r2SCAN+rVV10 gives HgBeTe2 (space group I-42d) a calculated energy band gap of 1.45 eV.
r2SCAN+U gives monazite CrLaO₄ a calculated energy band gap of 0.56 eV.
r2SCAN+U predicts that CrO₄Sm (space group I4₁22) (remark: 4f levels left out) has a calculated energy band gap of 0.40 eV.
r²SCAN predicts that SnV₃ (space group Pm3̄n) has a calculated energy band gap of 0.00 eV. When it is measured, the band gap is 0 eV (a metal, no gap).
r²SCAN predicts that ordered Ba₀.₇₅Sr₀.₂₅Si₂O₂N₂ (space group P1) has a calculated energy band gap of 4.40 eV.
r²SCAN predicts that Se₄SiZn₂ (space group I4̄2m) has a calculated energy band gap of 2.58 eV.
r2SCAN+rVV10 predicts that Ba₄S₅Sn (space group I4) has a calculated energy band gap of 2.05 eV.
r2SCAN+U gives AgNiF3 (space group Cmcm) a calculated energy band gap of 2.31 eV.
r²SCAN gives Co₇Ge₆Sc₄ (space group Im3̄m) a calculated energy band gap of 0.00 eV.
r²SCAN predicts that CuNdOTe (space group P4/nmm) (remark: 4f levels left out) has a calculated energy band gap of 1.69 eV. Experiment gives it a band gap of 2.26 eV (293 K, optical absorption edge).
r2SCAN+U predicts that F₆LiNiSr (space group P3̄1c) has a calculated energy band gap of 1.94 eV.
r²SCAN predicts that ClHoO₃Se (space group Pnma) (remark: 4f levels left out) has a calculated energy band gap of 4.99 eV.
r2SCAN+U gives B₂MnO₆Sr (space group R3̄) a calculated energy band gap of 2.52 eV.
r²SCAN gives ordered MgSe₀.₅S₀.₅ (space group I4̄2d) a calculated energy band gap of 3.64 eV.
r²SCAN predicts that O₉Si₃SnSr (space group P6̄c2) has a calculated energy band gap of 4.57 eV.
r²SCAN predicts that BiCuO₂ (space group C2/m) has a calculated energy band gap of 1.16 eV.